Computed values

Be3CdSeTe3 (R3m) by GFN1-xTB (tight binding) -> volume 23 Å³/atom
TiGaB (P-6m2), +0.5% biaxial strain in the (0001) plane by HSE -> lowest optical phonon at the zone centre (negative if imaginary) 10.28 cm⁻¹
silver tetracyanoborate (P-43m) by AM05 -> mean electronic relative permittivity 2.498, long-wavelength refractive index (mean over directions) 1.581, birefringence (extraordinary less ordinary index) 0.000
K4ZnSb2 (R-3m), +1% (10-10) biaxial strain by GGA-PBEsol -> theoretical band gap 0.9 eV
Sc4CB (P2/m) by GGA-PBEsol -> theoretical band gap 0.0 eV
SrCa2Te3 (P-3m1) by GGA-PBEsol -> bulk modulus 39 GPa
ZnAg6Al (P-6m2) by GGA-PBEsol -> volume 16 Å³/atom
ScRu2RhB2 (Cmmm) by BLYP -> density of states within about 0.2 eV of the Fermi level 0.622 states/eV per atom
NaLi2Nb3O6 (Cm) by GGA-PBEsol -> formation energy -2.4 eV/atom
Cu2Si2S3O3 (Pmm2) by PBEsol+D3(BJ) (remark: doubtful: it includes the strain energy of another functional's geometry) -> energy of mixing from CuSiO3 and CuSiS3 in the Pmma structure 92.38 meV/atom
RhPdCuAl (F-43m), +3% (111) biaxial strain by PET-OMAD-S (machine-learned potential) -> lowest optical phonon at the zone centre (negative if imaginary) 147.6 cm⁻¹
YCuP2 (I-4m2) by SevenNet-0 (machine-learned potential) -> elastic constant C44 36.68 GPa, Poisson's ratio (Hill average) 0.319, longitudinal speed of sound in a polycrystal 5.630 km/s, transverse speed of sound in a polycrystal 2.904 km/s, elastic Debye temperature 370.0 K
AlPt (P4/mmm) by HSE (remark: doubtful) -> mean Fermi velocity 11.44 10⁵ m/s
YRu2Ga3 (P6/mmm) by r²SCAN -> resistivity times mean free path, ρλ (along c) 10.14 10⁻¹⁶ Ω m²
magnesium orthotitanate (Pbam) by GGA-PBEsol -> lowest optical phonon at the zone centre (negative if imaginary) -52.95 cm⁻¹
CdHgTe2 (Pmn21) by HSE -> theoretical smallest direct gap 0.671 eV
B2 ruthenium monosilicide by r²SCAN -> lattice constant a 2.913 Å, density 8.676 g/cm³, mean distance to the nearest neighbour 2.523 Å, shortest distance from Si to its first shell of neighbours 2.523 Å, longest distance from Si to its first shell of neighbours 2.523 Å; vs experiment: a = 2.9 Å (α, CsCl type), density = 8.5 g/cm³ (β, B2)
Li3Sn (Fm-3m), pressurized to 3 GPa by PET-OMAD-S (machine-learned potential) -> volume 16 Å³/atom
Ni6Ga4AlTl (I4/mmm) by GGA-PBEsol -> volume 13 Å³/atom
RbGeSbBr6 (P312), ε_[0001] = -1%, uniaxial by GGA-PBEsol (remark: without LO-TO splitting) -> highest zone-center phonon frequency 190 cm-1
strontiofluorite (strontium fluoride) by PET-MAD-S 1.6 (machine-learned potential) -> volume 16 Å³/atom; vs experiment: volume = 16.26 Å³/atom (diffraction)
Pb3Sn2S2Se3 (R3m) by HSE -> theoretical band gap 0.5 eV
manganese disilicide (P4/mmm) by SevenNet-l3i5 (machine-learned potential) (remark: without LO-TO splitting) -> highest zone-center phonon frequency 501 cm-1
LiZn2GaS4 (I-42m), pressurized to 15 GPa by r²SCAN (remark: without LO-TO splitting) -> highest zone-center phonon frequency 569 cm-1